Compound	Symmetry	System	Method	Remark	Result	observed
Nb2CN	Pmmn	-	DFT-r2SCAN	-	calculated E_gap 0.00 eV	-
Na₃Tl₅Sb	P6₃/mcm	-	DFT-r2SCAN	-	spectral bandwidth of optical hyperbolicity 0.00 eV; chroma C* 3; L* value 87; a* 2; CIELAB yellow-blue coordinate b* 1; smallest eigenvalue of the plasma frequency tensor 3.86 eV	-
KCu3S2	C2/m	-	DFT-PBE	-	atomic volume 18.3 Å^3/atom	volume = 18.23 Å³/atom (diffraction)
Ti₃Ir₂Ga₃	P6̄2m	-	DFT-PBEsol	-	ratio of the resistivity along the least conductive direction to that along the most conductive 1.71; phonon contribution to the resistivity at T = 300 K along the best-conducting axis 55.65 μΩ cm; ρ(300 K) for 8 nm × 8 nm wire 71.1 μΩ cm	-
RhHg₂	Fm3̄m	-	DFT-PBEsol	-	logarithmically averaged phonon energy ħω_log 7.9 meV; electron–phonon coupling constant times mean square phonon energy 28 meV²; μ₀H_c(0 K) 0 mT	-
PbZn₁₇Sn₂S₁₇	P3m1	-	DFT-r2SCAN	-	calculated E_gap 0.00 eV	-
ordered NaGa₀.₅Al₀.₅Si	P6̄m2	-	r²SCAN+rVV10	-	principal component of the electric field gradient at the aluminum nucleus 6.01 10²¹ V/m²; asymmetry parameter of the electric field gradient at the aluminum site 0.00; highest nuclear quadrupole resonance frequency of ²⁷Al 6.39 MHz; ²⁷Al quadrupolar coupling constant 21.31 MHz	-
Li₂AuTiN₃	C2/m	-	r²SCAN+D4	-	calculated E_gap 0.00 eV	-
monoclinic KClO₃	-	-	r²SCAN+rVV10	-	total magnetic moment per atom 0.00 μB per atom	-
YbCu₅	P6/mmm	-	BEEF-vdW	-	total magnetic moment per atom 0.00 μB per atom	-
Mg2Ti4C3O3	C2/m	-	DFT-r2SCAN	-	atomic volume 9.8 Å^3/atom	-
Pd2AgCd	I4/mmm	-	anisotropic Eliashberg theory in PBEsol	-	superconducting critical temperature Tc (anisotropic Migdal–Eliashberg) 0.0 K	-
CaHg2Cl6	C2/m	-	r²SCAN+rVV10	-	atomic volume 27.4 Å^3/atom	-
BaRhH₂	Cmcm	-	r²SCAN+rVV10	-	ρ_calc 6.06 g/cc; decomposition energy ΔEd (compound minus competing phases) 99 meV/atom; cohesive energy 3.63 eV per atom; N(EF) 0.23 per eV per atom	-
Li₂BiSb	Fm3̄m	wavelength: 300, thickness: 10	r²SCAN, from the optical spectrum	-	intraband plasma frequency 9.57 eV	-
SrAlSiH	P3m1	-	DFT-r2SCAN	without LO-TO splitting	ω_max(Γ) 1282 cm-1	-